First-principles data

We ran DFT-PBEsol on SnIrF$_6$ in R$\bar{3}$, rhombohedral and found that its min. optical phonon freq. at Γ (imag. as negative) is 98.97 cm⁻¹.
We ran DFT (LDA) on Al$_2$In$_2$PAsSb$_2$ in Cm, monoclinic and found that its ΔH$_{mix}$ relative to In$_4$PAsSb$_2$ (Cm) and Al$_4$PAsSb$_2$ (Cm) is 10.08 meV/atom.
We ran DFT-r2SCAN on Fe$_3$PtN in Pm$\bar{3}$m, cubic and found that its volume is 11.4 A^3/atom.
When 2H delafossite silver aluminate (+2.25% shear deformation between [11$\bar{2}$0] and [0001]) is calculated with DFT-HSE06, the calculated minimum direct energy gap is 4.144 eV.
We ran DFT-r2SCAN on AlB2-type ZrB2 in P6/mmm and found that its room-temperature resistivity is 5.2 μΩ cm. In the lab, ZrB2 (P6/mmm) shows a resistivity of 10 μΩ cm (AlB2-type hexagonal, ceramic, 300 K, four-probe ac resistivity).
We ran DFT-HSE06 on TiRhPdCu in Pmmm, orthorhombic (with the lattice vectors of ZrRhPdCu) and found that its calculated energy band gap is 0.00 eV.
We ran PET-OMat-S (machine-learned potential) on La3CuN3 in P4/mmm and found that its bulk modulus B is 110 GPa.
When NiAu$_7$ in Fm$\bar{3}$m, cubic is calculated with DFT-HSE06, the calculated energy band gap is 0.00 eV.
We ran PET-OMAD-S (machine-learned potential) on CsInH4 in F-43m and found that its bulk modulus B is 3 GPa.
We ran vdW-DF2 on HfZrS3Te in Cm (+1.5% biaxial strain in the (100) plane) and found that its E$_{strained}$ − E$_{unstrained}$ is 4.252 meV/atom and its average in-plane stress (tensile positive) is 1.680 GPa.
We ran DFT-PBEsol on Mg$_4$CuGa in I422, tetragonal and found that its min. optical phonon freq. at Γ (imag. as negative) is 120.7 cm⁻¹.
When Rb$_2$InScS$_4$ in P2/m, monoclinic (with the lattice vectors of Rb$_2$YScS$_4$) is calculated with r2SCAN+D3(BJ)-ATM (remark: without LO-TO splitting), the top zone-centre optical mode is 293 cm⁻¹.
We ran DFT (LDA) on TiNiGe in Pnma, orthorhombic and found that its formation energy is -0.77 eV atom⁻¹.
When Li$_2$SnF$_6$ (lithium hexafluorostannate) in P$\bar{3}$1m, trigonal is calculated with vdW-DF2, the formation energy is -2.97 eV atom⁻¹.
We ran DFT-r2SCAN on LiIrSSe in R3m, rhombohedral and found that its volume is 21.1 A^3/atom.
When RbBa2TaO5 in Immm (+0.8% biaxial strain in the (010) plane) is calculated with SevenNet-l3i5+D3(BJ) (machine-learned potential), the volume is 18.2 A^3/atom.
We ran revM06 on Na$_2$N$_3$I in P4/mbm, tetragonal and found that its calculated minimum direct energy gap is 6.055 eV.
We ran DFT-r2SCAN on K$_2$ThCu$_2$S$_4$ in C2/m, monoclinic (under 1.5 GPa) and found that its volume is 22.4 A^3/atom.
We ran AK13 on AgCuMgSnTe4 in I-4 (+2% uniaxial strain along [001], other dimensions held) and found that its calculated energy band gap is 0.55 eV.
When Rb$_2$CrBr$_4$ in I4/mmm, tetragonal is calculated with DFT-r2SCAN, the formation energy is -1.70 eV atom⁻¹.
When Ti$_6$AlInN$_2$ in Fm$\bar{3}$m, cubic is calculated with vdW-DF-cx, the volume is 14.1 A^3/atom.
We ran PET-OMAD-S (machine-learned potential) on ZrPd$_3$ in I4/mmm, tetragonal and found that its formation energy is -0.80 eV atom⁻¹. As measured, ZrPd3 (P63/mmc) has a formation enthalpy of -337.6 kJ/mol (powder, direct synthesis calorimetry).
When TiNb2V2N5 in P3m1 is calculated with DFT-PBEsol, the min. optical phonon freq. at Γ (imag. as negative) is 116.8 cm⁻¹, the phonon-limited basal-plane resistivity at room temperature is 28.48 μΩ cm, the e-ph resistivity at room temperature (I ∥ c) is 112.2 μΩ cm, the electron-phonon mass enhancement parameter λ is 0.226 and the electronic mean free path ℓ at room temperature is 8.861 nm.
We ran DFT-PBEsol on Ca$_2$Cu$_4$SeS$_3$ in Cm, monoclinic and found that its effective mass of electrons is 0.17 m₀.